DFT results

Within DFT-PBEsol, Pb2SiGeSn2 (P3m1, no. 156) is found to have a volume of 32.0 Å³/atom.

In the lab, Cr3GeN (P-421m) shows a volume of 11.59 Å³/atom (diffraction). Cr3GeN (P-421m) was studied in DFT-PBE, where its volume equals 11.2 Å³/atom.